1. F3 Li1 Mn1 (P6322, #182), neutral Cu in an interstitial position (Cu_i), 30-atom cell: PBE (remark: not the ground state; doubtful: differences from other cells or methods may come from unequal k-meshes, smearings or other settings) largest on-site spin moment 4.205 μ_B
2. S4 Sn1 V1 (C2/m, #12), 2D form, 2 layers: r²SCAN+rVV10 largest on-site spin moment 1.191 μ_B
3. CoCl2 (cobalt dichloride) (P-3m1, #164): revPBE largest on-site spin moment 2.463 μ_B [measured: CoCl2 (rhombohedral, R-3m): ordered moment = 3.1 μB (for Co, neutron diffraction)]
4. ilmenite-type MnNiO3 (R-3, #148): PBEsol largest on-site spin moment 2.449 μ_B [measured: ordered moment = 2.2 μB (for Mn, neutron diffraction)]
5. Br1 Cl2 Li3 (P3m1, #156), Se incorporated on the Br sublattice (Se_Br) (site 1 of 2), 12.5% Se: r²SCAN largest on-site spin moment 0.490 μ_B
6. Ga1 Si1 V6 (Pm-3, #200), Ge incorporated on the Si sublattice (Ge_Si), 1 in 4: PBE largest on-site spin moment 0.173 μ_B
7. Sr2HfRuO6 (I4/m): PBE largest on-site spin moment 1.399 μ_B
8. Ni4 O8 Si1 Ti1 (F-43m, #216): PBE largest on-site spin moment 1.560 μ_B
9. perovskite potassium trifluoronickelate, Ba incorporated on the K sublattice (Ba_K), 25% Ba: AM05+U largest on-site spin moment 1.651 μ_B
10. VF4 (vanadium(IV) fluoride), 2D form: LDA largest on-site spin moment 0.959 μ_B
11. CrBr3 (chromium(III) bromide), 2D form: PBEsol largest on-site spin moment 2.850 μ_B
12. F4 Mg1 Ni1(100) surface (Cmmm, #65), 13.2 Å film: PBE largest on-site spin moment 1.665 μ_B
13. CsMnI3 (cesium manganese triiodide) (P63/mmc, #194): r²SCAN largest on-site spin moment 4.454 μ_B [measured: ordered moment = 3.7 μB (for Mn, at a low temperature, by neutron scattering)]
14. cubic gadolinium(III) oxide: r²SCAN+D4 largest on-site spin moment 6.854 μ_B
15. rock-salt KCl (Fm-3m), Se substituting for Cl, 1 in 16: PBEsol (remark: doubtful) largest on-site spin moment 0.688 μ_B
16. MnFe2O4 (I41/amd): PBE largest on-site spin moment 3.767 μ_B [measured: MnFe2O4 (spinel, Fd-3m): ordered moment = 4.6 μB (for Mn, 4.2 K, tetrahedral A-site average, about 81% Mn, rest Fe, neutron diffraction)]
17. Mn1 S3 Sb1 (R-3, #148): optB88-vdW+U largest on-site spin moment 3.749 μ_B
18. L10 iron platinum(110) surface, 9.5 Å film: PBEsol largest on-site spin moment 3.067 μ_B
19. Br3 F3 V2, 2D form: rVV10 largest on-site spin moment 1.926 μ_B
20. Hf1 Nb1 O8 Ti1 V1 (Pm, #6): LDA largest on-site spin moment 1.520 μ_B
21. Hf1 O5 W1 (Pmm2, #25), N incorporated on the O sublattice (N_O) (site 6 of 6), 10% N: PBEsol (remark: doubtful) largest on-site spin moment 0.591 μ_B
22. MnBi2Se2Te2 (R-3m), sheet, 2 layers: PBE+D3(BJ) largest on-site spin moment 4.271 μ_B
23. Hf1 O4 V1(100) surface (P21, #4), 9.6 Å film: PBEsol+U largest on-site spin moment 1.264 μ_B
24. As1 Fe1 O3 (R3m, #160): PBEsol+U largest on-site spin moment 4.102 μ_B